GaAl$_4$P$_5$ [Imm2, orthorhombic] was studied in MACE-MPA-0 (machine-learned potential), where its formation energy equals -0.59 eV/atom.
hafnium (Hf) [Fm$\bar{3}$m, cubic] was studied in r²SCAN, where its bulk modulus equals 105 GPa. Experiment gives Hf (P63/mmc) a bulk modulus of 109 GPa (300 K).
InAlP$_2$ [F$\bar{4}$3m, cubic] was studied in PBE, where its volume equals 23.5 Å³/atom.
HfV$_4$N$_5$ [Immm, orthorhombic] was studied in GFN1-xTB (tight binding), where its lowest optical phonon at the zone centre (negative if imaginary) equals 65.29 cm⁻¹.
Within PBE+D3(BJ), GaAlCO [P3m1, trigonal] (+3.6% uniaxial strain along [0001], other dimensions held) is found to have a density of states within about 0.2 eV of the Fermi level of 0.092 states/eV per atom.
KIn2Cl3 [Immm] was studied in LDA, where its lowest optical phonon at the zone centre (negative if imaginary) equals -49.36 cm⁻¹.
Within PET-MAD-S 1.6 (machine-learned potential), Ga6N5P [Cm] (+1% biaxial strain in the (001) plane) is found to have a volume of 12.8 Å³/atom.
niobium subcarbide (Nb$_2$C) [P$\bar{3}$m1, trigonal] was studied in PBE (remark: doubtful: it includes the strain energy of another functional's geometry), where its formation energy equals -0.54 eV/atom. Experiment gives Nb2C (phase not stated) a formation enthalpy of -190 kJ/mol (298 K).
Within PBE, M'-YTaO4 [P2/c] (+2% uniaxial strain along [010]) is found to have a calculated smallest direct gap of 4.406 eV. Measurements on unstrained YTaO4 (C2/c) find a band gap of 5.0 eV (transmittance).
FeCoO$_2$ [P3m1, trigonal] (+0.75% uniaxial strain along [0001]) was studied in MACE-MPA-0 (machine-learned potential), where its energy relative to the unstrained cell equals 0.412 meV/atom and its uniaxial stress, positive in tension equals 1.678 GPa.
TiMoS4 [P-6m2] (-4.5% biaxial strain in the (0001) plane) was studied in GFN1-xTB (tight binding) (remark: doubtful: it relaxed to a cell whose proportions differ from the given one's by over 8%), where its volume equals 16.3 Å³/atom.
K2BaGeO4 [I-4] (at 3 GPa) was studied in PBEsol, where its hole mass (harmonic mean over directions) equals 2.670 m_e.
SrPbTi$_2$O$_6$ [P4/mmm, tetragonal] was studied in PBE (remark: doubtful), where its electron effective mass equals 0.63 m_e.
V$_5$BO$_9$ [Cmc2$_1$, orthorhombic] was studied in PBE+U, where its lattice constant a equals 6.156 Å, its lattice constant b equals 16.02 Å and its lattice constant c equals 8.361 Å.
An isolated sheet of MoWTe$_4$ was studied in optB86b-vdW, where its ionization potential equals 4.96 eV.
Within PBE, Mn$_6$CdGaC$_2$ [P4/mmm, tetragonal] is found to have a volume of 11.8 Å³/atom.